Compound & Symmetry & System & Theory & Remark & Result & observed \\
\hline
CaNb$_2$V$_2$O$_{11}$ & R$\bar{3}$m & - & PBE+U & - & net moment 0.00 μB/atom & - \\
ordered In$_{0.75}$Ga$_{0.25}$As$_{0.5}$P$_{0.5}$ & P$\bar{4}$m2 & - & HSE & - & calculated smallest direct gap 0.749 eV & - \\
GdPd$_3$ & Pm$\bar{3}$m & -0.8% (110) biaxial strain & GGA-PBEsol & - & net moment 1.78 μB/atom & unstrained GdPd3 (cubic AuCu3 type, Pm-3m): saturation moment per atom = 1.75 μB (1.8 K, isothermal magnetisation) \\
SbBPAs & R3m & - & PET-OMAD-S (machine-learned potential) & - & volume 20.7 Å³/atom & - \\
NaCl-type lithium hydride & - & - & PBE+D3(BJ) & without LO-TO splitting & top optical phonon 704 cm-1 & highest zone-centre phonon = 590.4 cm⁻¹ (zone-centre TO phonon) \\
ordered W$_{0.5}$Mo$_{0.5}$Se$_{0.75}$Te$_{1.25}$ & Pm & - & PBE+D3(BJ) & - & volume 23.0 Å³/atom & - \\
ordered In$_{0.4}$Al$_{0.4}$Ga$_{0.2}$Sb & C2 & - & PET-OMat-S (machine-learned potential) & - & energy of formation -0.12 eV/atom & - \\
antifluorite Li2Te & Fm-3m & -4.5% uniaxial strain along [001] & HSE06@PBE & - & calculated band gap 2.81 eV & - \\
Fe4MnC2As & I4/mcm & - & GGA-PBE & - & energy of formation 0.21 eV/atom & - \\
rock-salt cadmium telluride & Fm$\bar{3}$m & - & GGA-PBE & - & longitudinal speed of sound in a polycrystal 3.220 km/s; transverse speed of sound in a polycrystal 1.647 km/s; elastic Debye temperature 179.3 K & CdTe (F-43m): longitudinal speed of sound = 3.08 km/s; CdTe (cubic, F-43m): Debye temperature = 160 K; CdTe (zincblende, F-43m): transverse speed of sound = 1.7 km/s (300 K) \\
TmLa & P-6m2 & +1.12% shear strain between [1-100] and [11-20] & GGA-PBE & - & mean distance to the nearest neighbour 3.680 Å; shortest distance from La to its first shell of neighbours 3.680 Å; longest distance from La to its first shell of neighbours 3.751 Å & - \\
In$_6$O & R$\bar{3}$m & - & GGA-PBEsol & - & volume 30.4 Å³/atom & - \\
NbSnS$_2$Se$_2$ & P3m1 & - & optB88-vdW & - & density of states within about 0.2 eV of the Fermi level 0.421 states/eV per atom & - \\
Cd$_5$HgTe$_6$ & P3m1 & - & r²SCAN & - & hole mass (harmonic mean over directions) 0.175 m_e & - \\
Cd2InGaO5 & P63/mmc & - & GGA-PBE & doubtful: the gap is so narrow that the bands may be inverted & mean electron mass 0.10 m_e & - \\
Ru$_3$IrO$_8$ & C2/m & +0.75% (001) biaxial strain & r²SCAN & - & longest distance from Ru to its first shell of neighbours 2.001 Å; strain normal to the (001) plane -1.100 % & - \\